DFT results

| Formula | Symmetry | System | Functional | Remark | Result | experimental value |
|---|---|---|---|---|---|---|
| TiMo3CN3 | P3m1 | (11-20) plane strained biaxially by -1.5% | DFT (r2SCAN) | - | electronic density of states near the Fermi level (within about 0.4 eV) 0.424 states/eV per atom; strain-induced change in total energy 10.72 meV per atom; average in-plane stress (tensile positive) -11.27 GPa | - |
| wurtzite SnC | - | (0001) plane strained biaxially by +0.75% | DFT (PBE) | - | a 3.617 Å; lattice parameter c 5.866 Å; theoretical density 6.530 g/cc; average nearest-neighbor distance ⟨d_NN⟩ 2.210 Å; minimum first-shell distance around C 2.210 Å; longest C–neighbour distance in the first coordination sphere 2.211 Å | - |
| TiZr2O6 | Immm | at 3 GPa | r2SCANh | - | theoretical band gap 2.99 eV | - |
| AuCu3InBi | P-6m2 | - | DFT (PBE) | - | formation energy 0.20 eV per atom | - |
| yttrium scandium gallium nitride YSc2GaN4 | P2/m | - | DFT (PBEsol) | - | average nearest-neighbor distance at the 6-coordinate Ga site 2.269 Å | - |
| NaKH2S2 | Pccm | fixed NaAgH2S2 cell | DFT (PBE) | doubtful | hole effective mass m_h* harmonically averaged over directions 5.592 m₀ | - |
| SrCo3Mn4O12 | Im-3 | - | PBE+U | - | cell volume per atom 10.4 Å3/atom | - |
| ErZnPb intermetallic | F-43m | - | SevenNet-l3i5 (machine-learned potential) | not the ground state | cell volume per atom 24.4 Å3/atom | - |
| cadmium zinc telluride CdZn2Te3 | Cm | 44% unlike-species pairs, Cm ordering | HSE06@PBE | - | theoretical band gap 1.55 eV | - |
| gadolinium lanthanum gallium oxide Gd3La3Ga2O10 | Fmm2 | - | MACE-MPA-0 (machine-learned potential) | - | cell volume per atom 15.5 Å3/atom | - |
| B2 ScAg | Pm-3m | - | AM05 | - | electronic density of states near the Fermi level (within about 0.2 eV) 0.833 states/eV per atom; average Fermi velocity 4.475 10⁵ m/s; single-crystal elastic constant C12 80.52 GPa | - |
| cadmium indium gallium selenide CdInGaSe4 | I-4 | (110) plane strained biaxially by -3% | DFT (PBE) | - | theoretical band gap 0.99 eV | - |
| FeCo2CSn | P4/mmm | (001) plane strained biaxially by +0.75% | PET-OMat-S (machine-learned potential) | - | strain-induced change in total energy 1.523 meV per atom; average in-plane stress (tensile positive) 2.836 GPa | - |
| tsumoite (BiTe) | - | (0001) plane strained biaxially by +1.2% | DFT (LDA) | - | strain-induced change in total energy 2.079 meV per atom; average in-plane stress (tensile positive) 0.828 GPa | - |
| TiIn intermetallic | P4/mmm | under uniaxial strain of +0.75% in the [100] direction | DFT (PBE) | - | cell volume per atom 19.5 Å3/atom | - |
| Bi2Sr2CaCu2O8 | I4/mmm | at a pressure of 1.5 GPa | AM05 | - | electronic density of states near the Fermi level (within about 0.4 eV) 0.168 states/eV per atom | - |
| platinum palladium nickel silicide Pt2PdNiSi4 | Pm | - | revPBE | - | cell volume per atom 14.8 Å3/atom | - |
| W3Mn intermetallic | Pm-3n | fixed W3Re cell | revPBE | - | magnetic moment 0.34 μB/atom | - |
| tantalum selenide TaSe2 | - | 2D sheet, +1% in-plane uniaxial strain perpendicular to the shortest lattice vector | DFT (PBE) | - | lowest ω_opt(Γ) (< 0 if imaginary) 130.0 cm^-1 | - |
| FeSi-type RuSi | P213 | +3.6% biaxial strain in the (001) plane, other dimensions held | DFT (PBEsol) | - | average nearest-neighbor distance ⟨d_NN⟩ 2.410 Å; minimum first-shell distance around Ru 2.410 Å; longest Ru–neighbour distance in the first coordination sphere 2.956 Å | - |
| copper bromide CuBr2 | P4/mmm | - | DFT (r2SCAN) | - | theoretical band gap 0.00 eV | - |
| gold scandium selenide AuScSe2 | P3m1 | (11-20) plane strained biaxially by +2.4% | PET-OMAD-S (machine-learned potential) | - | cell volume per atom 25.8 Å3/atom | - |
| molybdenum carbide Mo6C5 | C2/m | under uniaxial strain of +3% in the [100] direction | DFT (PBEsol) | - | a 5.464 Å; lattice constant b 9.168 Å; lattice parameter c 5.234 Å; theoretical density 8.570 g/cc; average nearest-neighbor distance ⟨d_NN⟩ 2.065 Å; minimum first-shell distance around C 1.996 Å | - |
| cesium nickel iron arsenide CsNiFeAs2 | I-4m2 | - | DFT (PBEsol) | - | electronic density of states near the Fermi level (within about 0.2 eV) 0.519 states/eV per atom | - |
| MoRu | P-6m2 | +1.6% biaxial strain in the (0001) plane, other dimensions held | DFT (PBEsol) | - | electronic density of states near the Fermi level (within about 0.2 eV) 0.972 states/eV per atom; average Fermi velocity 4.726 10⁵ m/s; strain-induced change in total energy 15.50 meV per atom; average in-plane stress (tensile positive) 10.50 GPa | - |
| hafnium zirconium nickel silicide HfZrNiSi2 | I-4m2 | - | DFT (PBEsol) | - | cell volume per atom 16.5 Å3/atom | - |
| tantalum arsenide TaAs | I41md | under biaxial strain of +3% in the (110) plane, other dimensions fixed | PET-OMat-S (machine-learned potential) | - | lowest ω_opt(Γ) (< 0 if imaginary) 112.2 cm^-1 | - |
| strontium manganese oxide Sr2Mn2O5 | Pbam | (010) plane strained biaxially by -1.5% | DFT (r2SCAN) | not the ground state | a 5.446 Å; lattice constant b 11.01 Å; lattice parameter c 3.749 Å; theoretical density 5.395 g/cc; average nearest-neighbor distance ⟨d_NN⟩ 2.058 Å; minimum first-shell distance around O 1.888 Å | Sr2Mn2O5 (Pbam): a = 5.523, b = 10.761, c = 3.811 Å (diffraction, on the paper's own axes) |
| magnesium tin oxide MgSn2O3 | P4/nmm | - | rev-vdW-DF2 | - | theoretical lowest direct bandgap 1.671 eV | - |
| tin molybdenum sulfide SnMoS4 | P3m1 | - | vdW-DF-C09 | - | electronic density of states near the Fermi level (within about 0.2 eV) 0.221 states/eV per atom | - |
| PbSi2Ge3 | I-4m2 | - | AM05 | - | formation energy 0.17 eV per atom | - |
| Mn3HgSTe3 | P3m1 | - | DFT (PBE) | - | electronic density of states near the Fermi level (within about 0.2 eV) 0.261 states/eV per atom; spin polarization near the Fermi level -37.88 %; largest local spin magnetic moment μ_spin 4.823 μB | - |